Simulation summary

Sr11Gd3In3As12 in No. 146 was studied in PBE+U, where its net magnetic moment μ equals 0.24 Bohr magnetons per atom.
Fe2P in Fm-3m was studied in DFT (PBEsol), where its net magnetic moment μ equals 0.66 Bohr magnetons per atom. Experiment gives Fe2P (hexagonal Fe2P type, P-62m) a saturation moment per atom of 0.9567 μB (magnetisation).
half-Heusler MnPdSb (in the ferromagnetic phase) was studied in SCAN, where its net magnetic moment μ equals 1.42 Bohr magnetons per atom. In experiments on MnPdSb (C1b, F-43m), the saturation moment per atom is 1.32 μB.
Within DFT-LDA, rhombohedral LaFeO3 in R-3c (spins alternating (0001) planes) is found to have a net magnetic moment μ of 0.00 Bohr magnetons per atom. As measured, LaFeO3 (orthorhombic perovskite, Pnma) has a saturation moment per atom of 0.0088 μB (single crystal, in a saturating field, weak ferromagnetic moment of canted antiferromagnet, bulk).
Within PBE+D3(BJ), NiRuCl6 in No. 5 is found to have a net magnetic moment μ of 0.00 Bohr magnetons per atom.
Within DFT-LDA, 1T-CrSe2 ((0001) in-plane biaxial strain of +3%) is found to have a net magnetic moment μ of 0.74 Bohr magnetons per atom.
CrMoN2 in R-3m (on the lattice of TiMoN2) was studied in DFT (PBE), where its net magnetic moment μ equals 0.68 Bohr magnetons per atom.
Within DFT-LDA, VReTe4 in No. 187 (under 0.5 GPa pressure) is found to have a net magnetic moment μ of 0.11 Bohr magnetons per atom.
TaAlCo6 in No. 187 was studied in WC, where its net magnetic moment μ equals 0.67 Bohr magnetons per atom.
Within hybrid DFT (HSE06), MnO in No. 131 (remark: not the ground state) is found to have a net magnetic moment μ of 1.74 Bohr magnetons per atom.
Within DFT (PBE), Ta3Co8Al in No. 160 (under 15 GPa pressure) is found to have a net magnetic moment μ of 0.16 Bohr magnetons per atom.
CrNbVN3 in No. 189 was studied in DFT (PBEsol), where its net magnetic moment μ equals 0.17 Bohr magnetons per atom.
Within DFT (r2SCAN), Cr3MoAs4 in P2/m is found to have a net magnetic moment μ of 1.15 Bohr magnetons per atom.
Within PBE+U, Li7Fe4VO12 in No. 5 is found to have a net magnetic moment μ of 0.00 Bohr magnetons per atom.
CaOsO2Se in P4/mmm (on the lattice of CaOsO2S) was studied in DFT (PBE), where its net magnetic moment μ equals 0.05 Bohr magnetons per atom.
Within DFT (r2SCAN), Bi3MnO6 in No. 159 is found to have a net magnetic moment μ of 0.40 Bohr magnetons per atom.
LaCeNiO4 in No. 107 was studied in DFT (PBE) (remark: doubtful), where its net magnetic moment μ equals 0.00 Bohr magnetons per atom.
Gd2Ti2O7 in Fd-3m was studied in PBE+U, where its net magnetic moment μ equals 1.27 Bohr magnetons per atom.
Within DFT-LDA, FeCoB2 in No. 31 is found to have a net magnetic moment μ of 0.27 Bohr magnetons per atom.
Within DFT-LDA, a free-standing 2D crystal of VNbS4 (uniaxial strain of +2% parallel to the shortest primitive vector) is found to have a net magnetic moment μ of 0.00 Bohr magnetons per atom.
Ca2RuNbO6 in No. 87 (constrained to the Sr2RuNbO6 lattice) was studied in DFT (r2SCAN), where its net magnetic moment μ equals 0.10 Bohr magnetons per atom.
PdNi in No. 166 (under uniaxial strain of -1.5% in the [11-20] direction) was studied in revPBE, where its net magnetic moment μ equals 0.51 Bohr magnetons per atom.
Within r2SCAN+rVV10, B2 TiCo in No. 221 is found to have a net magnetic moment μ of 0.45 Bohr magnetons per atom.
Within DFT (PBEsol), B2 CoAl in Pm-3m (on the lattice of CoFe) is found to have a net magnetic moment μ of 0.00 Bohr magnetons per atom.
V6GaSn in No. 200 (in the ferromagnetic phase) was studied in DFT (PBE), where its net magnetic moment μ equals 0.27 Bohr magnetons per atom.
IrMoO4 in No. 65 (under 5 GPa pressure) was studied in DFT-LDA (remark: not the ground state), where its net magnetic moment μ equals 0.00 Bohr magnetons per atom.
Within DFT (PBE), CuMnS2 in No. 166 (remark: not the ground state) is found to have a net magnetic moment μ of 1.00 Bohr magnetons per atom.
Within DFT-LDA, Ni in No. 225 (shear strain of +2.25% between the [110] and [001] directions) is found to have a net magnetic moment μ of 0.58 Bohr magnetons per atom. As measured, unstrained Ni (Fm-3m) has a saturation moment per atom of 0.62 μB (experimental value quoted from the CRC Handbook).
NaFeCrO4 in No. 95 was studied in DFT (r2SCAN), where its net magnetic moment μ equals 0.43 Bohr magnetons per atom.
FeCo2Ga in No. 65 (+3% biaxial strain in (001), no Poisson relaxation) was studied in DFT (PBEsol), where its net magnetic moment μ equals 1.27 Bohr magnetons per atom. Experimentally, unstrained FeCo2Ga (Fm-3m) has a saturation moment per atom of 1.26 μB.
Mn2NiZnAl4 in No. 47 was studied in DFT (PBEsol), where its net magnetic moment μ equals 0.55 Bohr magnetons per atom.
Within DFT (PBEsol), CaMnBi2 in No. 129 ((110) in-plane biaxial strain of -2%) is found to have a net magnetic moment μ of 0.00 Bohr magnetons per atom.